DFT results

When vacancy-ordered double perovskite dicesium tin hexaiodide (uniaxial [001] strain of -2%) is calculated with r2SCAN, the volume is 46 Å³/atom. Experimentally, unstrained Cs2SnI6 (Fm-3m) has a volume of 43.67 Å³/atom (293 K, diffraction).
We ran PBEsol on InTi2N [P63/mmc] and found that its volume is 14 Å³/atom.
When Pd2TiZrSi4 [Pm] (+2% biaxial strain parallel to (100)) is calculated with r2SCAN, the volume is 16 Å³/atom.
When Mg3ZnO4 [Pm-3m] (+2.25% shear strain between [001] and [110]) is calculated with WC (remark: doubtful), the hole mass (harmonic mean over directions) is 0.946 m_e.
We ran PBE on ZrTe [P-6m2] and found that its lattice constant a is 3.795 Å, its lattice constant c is 3.890 Å, its density is 7.490 g/cm³ and its mean distance to the nearest neighbour is 2.930 Å. Measurements on it find a = 3.763, c = 3.862 Å (diffraction).
We ran MS2 on AuMnP [P-62m] and found that its density of states within about 0.2 eV of the Fermi level is 0.592 states/eV per atom, its spin polarisation near the Fermi level is -25.84 % and its largest spin moment on one atom is 3.994 μB.
We ran PBE on Ni6Pd3Fe2Mn [Pmm2] and found that its magnetic moment is 1.2 μB/atom.
When lanthanum yttriate [P3m1] (+3% biaxial strain parallel to (0001), zero out-of-plane strain) is calculated with GW (G0W0@PBE), the theoretical band gap is 5.5 eV.